Calculated properties

formula  space group  expt.  theory  result
tetragonal Ba3InS4Cl  I4/mcm, tetragonal  a = 8.361, c = 14.381 Å (296 K, diffraction)  BEEF-vdW  length of lattice vector a 8.497 Å; length of lattice vector c 14.617 Å
antifluorite sodium telluride  -  a = 7.32 Å (CaF2 type)  PBE+D3  length of lattice vector a 7.173 Å